ordered PbHf0.5Ti0.5O3 (I4/m) | DFT-PBEsol | volumetric mass density 9.532 g/cc | mean nearest-neighbour distance 2.110 Å | lattice constant a 5.638 Å | c-axis lattice parameter 8.076 Å | average of the 12 shortest interatomic distances from the Pb site 2.837 Å
zinc blende iron mononitride (F-43m) | DFT-PBE (remark: doubtful) | volumetric mass density 6.114 g/cc | mean nearest-neighbour distance 1.833 Å | lattice constant a 4.234 Å | average of the 4 shortest interatomic distances from the Fe site 1.833 Å [experiment: a = 4.33 Å (γ″, zincblende)]
TaTiC2 (P4/mmm) | DFT-PBE | volumetric mass density 9.761 g/cc | mean nearest-neighbour distance 2.205 Å | lattice constant a 3.123 Å | c-axis lattice parameter 4.409 Å | average of the 6 shortest interatomic distances from the Ti site 2.207 Å
ordered Ga1.5Al1.5SbN2 (Cm) | DFT-PBEsol | volumetric mass density 5.438 g/cc | mean nearest-neighbour distance 2.061 Å | lattice constant a 5.988 Å | lattice parameter b 10.77 Å | c-axis lattice parameter 5.587 Å | lattice angle β of the conventional cell 90.28 deg
MnP-type PtGe (Pnma) | DFT-PBE | volumetric mass density 13.17 g/cc | mean nearest-neighbour distance 2.511 Å | lattice constant a 5.832 Å | lattice parameter b 3.753 Å | c-axis lattice parameter 6.167 Å | average of the 10 shortest interatomic distances from the Pt site 2.775 Å [experiment: a = 5.719, b = 3.697, c = 6.084 Å (diffraction, on the paper's own axes)]
NbRu2N3 (P-3m1) | DFT-PBE | volumetric mass density 9.256 g/cc | mean nearest-neighbour distance 2.133 Å | lattice constant a 3.230 Å | c-axis lattice parameter 6.693 Å | average of the 6 shortest interatomic distances from the Ru site 2.158 Å
cubic potassium hexabromostannate(IV) (Fm-3m) | DFT-r2SCAN | volumetric mass density 3.734 g/cc | mean nearest-neighbour distance 2.870 Å | lattice constant a 10.64 Å | average of the 6 shortest interatomic distances from the Sn site 2.616 Å [experiment: a = 10.5 Å (J1_1 (K2PtCl6 type), diffraction); K2SnBr6 (phase not stated): density = 3.783 g/cm³]
NbSiC2 (P63mc) | DFT-PBE | volumetric mass density 4.843 g/cc | mean nearest-neighbour distance 1.966 Å | lattice constant a 3.223 Å | c-axis lattice parameter 11.05 Å | average of the 4 shortest interatomic distances from the Nb site 2.089 Å
PbSn2Si (Pmm2) | DFT-PBEsol | volumetric mass density 6.142 g/cc | mean nearest-neighbour distance 2.699 Å | lattice constant a 4.446 Å | lattice parameter b 4.499 Å | c-axis lattice parameter 6.388 Å | average of the 4 shortest interatomic distances from the Pb site 2.777 Å
Cu2CdO3 (Cm) | DFT-PBE | volumetric mass density 6.111 g/cc | mean nearest-neighbour distance 1.992 Å | lattice constant a 12.73 Å | lattice parameter b 3.402 Å | c-axis lattice parameter 7.432 Å | lattice angle β of the conventional cell 103.8 deg
zinc silicon nitride (P-6m2) | PBE+D3(BJ) | volumetric mass density 4.376 g/cc | mean nearest-neighbour distance 1.810 Å | lattice constant a 3.136 Å | c-axis lattice parameter 5.414 Å | average of the 3 shortest interatomic distances from the Si site 1.810 Å
ordered In0.25Ga0.25Al0.5Sb (P3m1), P3m1 ordering, 30% unlike pairs | DFT-PBEsol | volumetric mass density 4.949 g/cc | mean nearest-neighbour distance 2.685 Å | lattice constant a 4.404 Å | c-axis lattice parameter 28.99 Å
Zr (Fm-3m) | DFT-PBEsol | volumetric mass density 6.801 g/cc | lattice constant a 4.466 Å [experiment: Zr (hcp, P63/mmc): density = 6.49 g/cm³ (298 K)]
CaNaBr3 (Pm-3m) | DFT-r2SCAN | volumetric mass density 2.793 g/cc | mean nearest-neighbour distance 3.057 Å | lattice constant a 5.646 Å | average of the 12 shortest interatomic distances from the Na site 3.993 Å
Ti2ZrNbSi8 (Amm2) | DFT-r2SCAN | volumetric mass density 4.663 g/cc | mean nearest-neighbour distance 2.515 Å | lattice constant a 7.200 Å | lattice parameter b 3.567 Å | c-axis lattice parameter 13.99 Å | average of the 10 shortest interatomic distances from the Nb site 2.746 Å
2H-barium manganese trioxide (P63/mmc), ferromagnetic (0001) planes stacked antiferromagnetically | DFT-PBE | volumetric mass density 5.704 g/cc | mean nearest-neighbour distance 2.111 Å [experiment: BaMnO3 (β, hexagonal, P63/mmc): density = 6.11 g/cm³ (X-ray density)]
GeBiSbTe4 (I-4m2) | DFT-r2SCAN | volumetric mass density 6.583 g/cc | mean nearest-neighbour distance 3.026 Å | lattice constant a 6.142 Å | c-axis lattice parameter 12.22 Å | average of the 6 shortest interatomic distances from the Ge site 3.036 Å
Fe3Co2 (R-3m) | DFT-PBE | volumetric mass density 8.232 g/cc | mean nearest-neighbour distance 2.498 Å | lattice constant a 2.558 Å | c-axis lattice parameter 30.47 Å | average of the 12 shortest interatomic distances from the Fe site 2.539 Å
LaScSb2O6 (R3m) | DFT-PBE | volumetric mass density 4.718 g/cc | mean nearest-neighbour distance 2.048 Å | lattice constant a 6.216 Å | c-axis lattice parameter 16.51 Å | average distance from the Sb site to its first coordination shell 2.449 Å
Y4Se3 (R-3m) | DFT-PBEsol | volumetric mass density 5.655 g/cc | mean nearest-neighbour distance 2.822 Å | lattice constant a 3.932 Å | average of the 6 shortest interatomic distances from the Y site 3.029 Å
Sr2ZrSnO6 (Amm2) | DFT-PBEsol | volumetric mass density 5.812 g/cc | mean nearest-neighbour distance 2.179 Å | lattice constant a 8.147 Å | lattice parameter b 5.805 Å | c-axis lattice parameter 5.813 Å | average of the 4 shortest interatomic distances from the Sn site 2.030 Å
TaHfN2 (C2) | DFT-r2SCAN | volumetric mass density 14.47 g/cc | mean nearest-neighbour distance 2.181 Å | lattice constant a 10.86 Å | lattice parameter b 6.405 Å | c-axis lattice parameter 5.435 Å | lattice angle β of the conventional cell 109.8 deg
HfSi3O8 (P3m1) | DFT-r2SCAN | volumetric mass density 2.757 g/cc | mean nearest-neighbour distance 1.633 Å | lattice constant a 5.423 Å | c-axis lattice parameter 9.239 Å | average of the 4 shortest interatomic distances from the Hf site 1.900 Å
HgCdSeTe (P2221) | DFT-r2SCAN | volumetric mass density 6.686 g/cc | mean nearest-neighbour distance 2.719 Å
ordered GaSb0.5As0.5 (R3m) | DFT-PBEsol | volumetric mass density 5.442 g/cc | mean nearest-neighbour distance 2.516 Å | lattice constant a 4.171 Å | c-axis lattice parameter 40.85 Å | average of the 4 shortest interatomic distances from the Sb site 2.605 Å
lead(II) hydride (Pnma) | DFT-PBEsol | volumetric mass density 7.383 g/cc | mean nearest-neighbour distance 1.985 Å | lattice constant a 5.224 Å | lattice parameter b 4.138 Å | c-axis lattice parameter 8.708 Å | average of the 9 shortest interatomic distances from the Pb site 2.730 Å
CSiO4 (P321) | DFT-r2SCAN | volumetric mass density 2.552 g/cc | mean nearest-neighbour distance 1.472 Å | lattice constant a 4.422 Å | c-axis lattice parameter 7.999 Å | average of the 4 shortest interatomic distances from the C site 1.419 Å
YSc2Al2N5 (R-3m), R3m order with 40% unlike pairs | DFT-PBEsol | volumetric mass density 4.724 g/cc | mean nearest-neighbour distance 2.172 Å
WHfN2 (P4/mmm) | DFT-PBE | volumetric mass density 14.81 g/cc | mean nearest-neighbour distance 2.219 Å | lattice constant a 3.139 Å | c-axis lattice parameter 4.444 Å | average of the 6 shortest interatomic distances from the Hf site 2.220 Å
GaHg2AgY4 (R-3m) | DFT-r2SCAN | volumetric mass density 7.923 g/cc | mean nearest-neighbour distance 3.138 Å | lattice constant a 5.169 Å | c-axis lattice parameter 25.39 Å | average of the 14 shortest interatomic distances from the Ga site 3.388 Å
NiRu (P4/mmm) | DFT-PBEsol | volumetric mass density 11.12 g/cc | mean nearest-neighbour distance 2.564 Å | lattice constant a 2.566 Å | c-axis lattice parameter 3.623 Å | average of the 12 shortest interatomic distances from the Ru site 2.564 Å
ordered Cd0.4Zn0.6Se0.4Te0.6 (R3m) | DFT-PBE | volumetric mass density 5.388 g/cc | mean nearest-neighbour distance 2.658 Å | lattice constant a 4.371 Å | c-axis lattice parameter 53.75 Å | average of the 4 shortest interatomic distances from the Cd site 2.720 Å